At the EAM (force field) level, rhombohedral intermetallic NiAgAl2 [R3m] (remark: doubtful: it relaxed to a cell whose proportions differ from the given one's by over 8%) shows an elastic stiffness constant C44 of 32.56 GPa, a ν_VRH of 0.348, a longitudinal sound velocity v_l (polycrystalline) of 5.127 km/s, a polycrystalline transverse sound velocity of 2.475 km/s and a Debye temperature from elastic wave velocities of 332.2 K.
At the rigid-ion Morse (force field) level, trigonal ordered Mg0.5Zn0.5O [P3m1] (-0.5% biaxial strain parallel to (0001)) shows a mean atomic volume of 12 Å3/atom.
According to r2SCAN, monoclinic Cr6Sr4SO16 [C2] has a largest atomic spin magnetic moment of 2.770 Bohr magnetons.
At the r²SCAN+D3(BJ) level, alpha-AgF2 [Pbca] (-3% uniaxial strain along [100]) (remark: doubtful) shows a c lattice constant of 5.655 Å and a mean lateral strain ε_lat of 1.300 %. When AgF2 (Pbca) is measured, a = 5.101, b = 5.568, c = 5.831 Å (diffraction, on the paper's own axes).
According to PBE, Ba2ZrSnO6 [P4/mmm] has a mean atomic volume of 15 Å3/atom.
At the GLLB-SC level, Zr3Si3N8 [R-3m] shows a calculated direct band gap of 3.136 eV.
According to LDA, orthorhombic barium zinc arsenide (BaZn2As2) [Pnma] (+1.5% strain applied along the [100] axis) has a longest As bond length in the first coordination shell of 2.564 Å and a mean lateral strain ε_lat of -0.424 %.
At the HSE06@PBE level, hexagonal cesium tantalum sulfide (CsTaS3) [P63mc] (+2% biaxial strain parallel to (0001)) shows a calculated band gap of 1.3 eV.
According to r2SCAN, tetragonal intermetallic Fe3Co2 [I4/mmm] has a total magnetic moment per atom of 2.4 Bohr magnetons per atom.
According to PET-MAD-S 1.6 (machine-learned potential), MoTaSi2 [R-3m] has a bulk elastic modulus of 160 GPa.
At the PBEsol level, hexagonal intermetallic TiMoCo6 [P-6m2] (-1.2% biaxial strain parallel to (0001)) shows a mean atomic volume of 11 Å3/atom.
At the PBEsol level, tetragonal ordered Sc0.5In0.5N [P4/mmm] shows a calculated band gap of 0.6 eV.
At the PBE level, NaI [Fm-3m] (+1% biaxial strain in the (111) plane) shows an electron effective mass of 0.28 m_e.
At the LDA level, monoclinic Cr2CuS2Te2 [Cm] shows a total magnetic moment per atom of 0.7 Bohr magnetons per atom.
At the PBE level, monoclinic hafnium niobium titanium oxide (HfNbTi2O8) [Pm] (sheared by +2.4% between the [100] and [010] axes) (remark: doubtful) shows an electronic density of states near the Fermi level (within about 0.4 eV) of 0.333 states/eV per atom and a spin polarization near E_F of 37.75 %.
According to PBEsol, MnZnO2 [P3m1] (+1.5% biaxial strain in the (0001) plane) has an electronic density of states near the Fermi level (within about 0.2 eV) of 0.119 states/eV per atom, a spin polarization near E_F of 79.21 %, a largest atomic spin magnetic moment of 4.343 Bohr magnetons, a strain energy of 2.569 meV per atom and a mean biaxial stress (tension positive) of 2.195 GPa.
According to PBEsol, Al3Sn [I4/mmm] (remark: without LO-TO splitting) has a highest phonon wavenumber at q = 0 (without LO–TO splitting) of 253 1/cm.
At the PBEsol level, cubic AlLaO3 [Pm-3m] (+1% biaxial strain parallel to (001)) shows a D_calc of 6.558 g/cm^3, a mean nearest-neighbor separation of 2.043 Å, a smallest first-neighbour distance of aluminum of 1.871 Å, a longest Al bond length in the first coordination shell of 1.902 Å and an ε_zz (z normal to the (001) plane) of -0.694 %. When unstrained AlLaO3 (pseudocubic perovskite, R-3c) is measured, the density is 6.51 g/cm³ (single crystal, 298 K).
According to BLYP, hexagonal strontium aluminum silicide (SrAlSi) [P-6m2] has an electronic density of states near the Fermi level (within about 0.2 eV) of 0.406 states/eV per atom and a mean Fermi velocity ⟨v_F⟩ of 5.638 10⁵ m/s.
At the PBE+U level, monoclinic lithium bismuth iron oxide (Li3BiFe2O6) [C2/m] shows an a-axis length of 5.435 Å, a lattice parameter b of 9.690 Å, a c lattice constant of 5.239 Å and a cell angle beta (conventional cell) of 105.6 degrees.
According to LDA, Zn3O2S [Imm2] has a calculated band gap of 0.6 eV.
At the PBE level, orthorhombic iron cobalt boride (FeCoB2) [Pmn21] (+0.75% biaxial strain parallel to (001)) shows a mean atomic volume of 8 Å3/atom.
According to PBEsol, Co3Ni2Si10 [Immm] (+3% biaxial strain in the (001) plane, other dimensions held) has a calculated band gap of 0.0 eV.
According to PET-OMAD-S+D3(BJ) (machine-learned potential), rhombohedral Sb2Te3 [R-3m] has a lowest zone-centre optic mode frequency (negative when imaginary) of 57.59 1/cm.
At the PET-OMAD-S (machine-learned potential) level, rhombohedral ZrHfCN [R3m] (-1% biaxial strain parallel to (0001)) shows a mean atomic volume of 12 Å3/atom.
At the revPBE level, Hg2SSe [R3m] shows a calculated band gap of 0.0 eV.
At the PBE level, orthorhombic BaI2 [Pnma] (remark: without LO-TO splitting) shows a highest phonon wavenumber at q = 0 (without LO–TO splitting) of 98 1/cm.
According to LDA, monoclinic beryllium cadmium oxide (BeCd3O4) [Cm] has a mean atomic volume of 13 Å3/atom.
At the PBEsol level, orthorhombic ordered W0.5Mo0.5 [Ama2] (+3.6% equibiaxial strain in (010), other strain components zero) shows a mean nearest-neighbor separation of 2.628 Å, a smallest first-neighbour distance of molybdenum of 2.556 Å and a longest Mo bond length in the first coordination shell of 3.182 Å.
According to GFN1-xTB (tight binding), orthorhombic GeSi2N4 [Imma] (+1.6% biaxial strain parallel to (001)) has a mean atomic volume of 10 Å3/atom.
According to PBEsol, tetragonal ScGe2TaO6 [P4/mmm] has a calculated direct band gap of 1.452 eV.
At the revPBE level, Pt2Ni2GeSi3 [Pm] (+0.8% biaxial strain in the (001) plane) shows a calculated band gap of 0.0 eV.